Calculated properties

formula & symmetry & system & functional & remark & result & lab value \\
\hline
tungsten hafnium silicide (WHf$_{3}$Si$_{4}$) & Pmm2, no. 25 & in the unit cell of WTi$_{3}$Si$_{4}$ & PBEsol & - & computed band-gap energy 0.0 eV & - \\
Ga$_{6}$Al$_{2}$TeSe$_{7}$ & P3m1, no. 156 & external pressure of 4 GPa & PET-OMat-S+D3(BJ) (machine-learned potential) & - & cell volume per atom 23 Å³ per atom & - \\
strontium ruthenium bismuth oxide (Sr$_{2}$RuBiO$_{6}$) & Fm-3m, no. 225 & - & RPBE & not the ground state & highest spin moment of any atom 1.929 μB & - \\
As$_{5}$SbSe$_{4}$Te$_{5}$ & Cm, no. 8 & - & MACE-MPA-0 (machine-learned potential) & - & formation energy per atom -0.1 eV/atom & - \\
Al$_{3}$BN$_{4}$ & P-43m, no. 215 & - & PBE & - & G$_{H}$ 144.5 GPa; Young's modulus E in the Hill approximation 356.1 GPa; stiffness matrix element C11 343.4 GPa; stiffness matrix element C12 160.4 GPa; stiffness matrix element C44 196.3 GPa & - \\
scandium aluminum oxide (ScAlO$_{3}$) & R32, no. 155 & (0001) biaxial strain, ε = +1% & PBE & - & unit-cell parameter a 5.162 Å; c lattice constant 13.61 Å; density 3.805 g/cm3; average nearest-neighbor distance 1.982 Å; minimum first-shell coordination distance d$_{min}$ of O 1.938 Å; d$_{max}$ from O to its first coordination shell 2.040 Å & unstrained ScAlO3 (perovskite, Pnma): density = 4.28 g/cm³ \\
molybdenum titanium boride (MoTiB$_{2}$) & I4$_{1}$md, no. 109 & - & SevenNet-0 (machine-learned potential) & - & compression modulus 256 GPa & - \\
Mo2GeSn & P3m1 & - & revPBE & doubtful: it includes the strain energy of another functional's geometry & formation energy per atom 0.4 eV/atom & - \\
FeNi intermetallic & Pmmn, no. 59 & - & PBEsol & - & density 8.811 g/cm3; average nearest-neighbor distance 2.436 Å; unit-cell parameter a 2.495 Å; lattice constant b 3.415 Å; c lattice constant 5.066 Å; mean distance d$_{avg}$ of the 12 nearest atoms from the Fe site 2.489 Å & FeNi (tetrataenite, P4/mmm): density = 8.28 g/cm³ \\
palladium platinum nickel silicide (Pd$_{3}$PtNiSi$_{5}$) & P4mm, no. 99 & - & PET-OMat-S (machine-learned potential) & without LO-TO splitting & maximum zone-center phonon frequency (no LO-TO splitting) 352 1/cm & - \\
NaYBi$_{6}$ intermetallic & P4/mmm, no. 123 & under biaxial strain of -3% in the (001) plane, other dimensions fixed & revPBE & doubtful: it relaxed to a cell whose proportions differ from the given one's by over 8% & computed band-gap energy 0.0 eV & - \\
ordered Ga$_{0.25}$Al$_{0.75}$N & P-4m2, no. 115 & under biaxial strain of -3.6% in the (110) plane, other dimensions fixed & r2SCAN & - & average nearest-neighbor distance 1.853 Å; minimum first-shell coordination distance d$_{min}$ of Al 1.843 Å; d$_{max}$ from Al to its first coordination shell 1.850 Å & - \\
MgGeHf$_{2}$O$_{6}$ & R3, no. 146 & - & LDA & doubtful: it includes the strain energy of another functional's geometry & formation energy per atom -3.0 eV/atom & - \\
Sc4AlN5 & C2/m & - & SevenNet-l3i5+D3(BJ) (machine-learned potential) & - & lowest Γ-point phonon frequency excluding acoustic modes (imaginary reported as negative) 172.0 1/cm & - \\
hexagonal MoP & - & - & PBE & - & cell volume per atom 15 Å³ per atom & volume = 14.35 Å³/atom (diffraction) \\
ZrSi$_{2}$N$_{4}$ & R3m, no. 160 & (0001) biaxial strain, ε = +3.6% & PBEsol & doubtful & perpendicular strain ε$_{⊥}$ along the (0001) normal -6.152 % & - \\
PbS2O5 & P21/c & - & PBEsol & - & formation energy per atom -1.2 eV/atom & - \\
strontium indium tantalum oxide (Sr$_{2}$InTaO$_{6}$) & Fm-3m, no. 225 & - & PBE & - & relative total energy (P4/mmm phase taken as zero) -53.90 meV atom⁻¹ & - \\
beryllium hafnium aluminum antimonide (Be$_{2}$Hf$_{2}$AlSb) & P-6m2, no. 187 & - & PBE & - & computed band-gap energy 0.0 eV & - \\
beta-Ga & - & - & PBE & - & computed band-gap energy 0.0 eV & band gap = 0 eV (β, a metal, no gap) \\
copper zinc oxide (CuZn$_{2}$O$_{3}$) & P3m1, no. 156 & - & LDA & - & density 5.994 g/cm3; average nearest-neighbor distance 1.927 Å; unit-cell parameter a 3.165 Å; c lattice constant 7.738 Å; mean distance d$_{avg}$ of the 4 nearest atoms from the Cu site 1.930 Å & - \\
lithium yttrium vanadium oxide (LiYVO$_{4}$) & P4/nmm, no. 129 & - & PBE+U & - & unit-cell parameter a 3.758 Å; c lattice constant 11.77 Å & - \\
Be$_{2}$SnSe$_{6}$O & - & atomically thin sheet & MACE-MPA-0 (machine-learned potential) & - & formation energy per atom -0.3 eV/atom & - \\
ScGaAl2N4 & P-42m & -1.6% biaxial strain in the (001) plane & PBE & - & computed E$_{g}$^dir 3.255 eV & - \\
Al$_{2}$AsBi & R3m, no. 160 & in the unit cell of Al$_{2}$AsSb & PET-OMAD-S (machine-learned potential) & without LO-TO splitting & maximum zone-center phonon frequency (no LO-TO splitting) 360 1/cm & - \\
LiCd$_{5}$O$_{3}$F$_{5}$ & R3m, no. 160 & - & PBEsol & - & formation energy per atom -1.7 eV/atom & - \\
strontium titanium nickel antimonide (SrTiNi$_{2}$Sb$_{2}$) & R3m, no. 160 & - & PBEsol & - & unit-cell parameter a 4.256 Å; c lattice constant 23.76 Å; density 6.634 g/cm3; average nearest-neighbor distance 2.526 Å & - \\
copper tantalum oxide (CuTa$_{3}$O$_{8}$) & Pmmn, no. 59 & - & SevenNet-l3i5 (machine-learned potential) & - & formation energy per atom -2.4 eV/atom & - \\
Mo$_{2}$TiWS$_{8}$ & Pmm2 & - & rev-vdW-DF2 & - & density 5.224 g/cm3; average nearest-neighbor distance 2.409 Å; unit-cell parameter a 3.194 Å; lattice constant b 12.15 Å; c lattice constant 5.569 Å; mean distance d$_{avg}$ of the 3 nearest atoms from the S site 2.416 Å & - \\
BaPb$_{2}$C$_{2}$O$_{6}$F$_{2}$ & R-3m, no. 166 & (10-10) biaxial strain, ε = -1.5% & rev-vdW-DF2 & - & total energy per atom referenced to zero strain 2.142 meV atom⁻¹; mean in-plane stress σ$_{∥}$ (positive = tensile) -1.371 GPa & - \\
GeSiO4 & Cmmm & at 1.5 GPa & PBEsol & - & d$_{max}$ from Si to its first coordination shell 1.797 Å; volumetric change -0.575 % & - \\
CoFe & C2/m & - & PBEsol & - & cell volume per atom 11 Å³ per atom & CoFe (Pm-3m): volume = 11.66 Å³/atom (diffraction) \\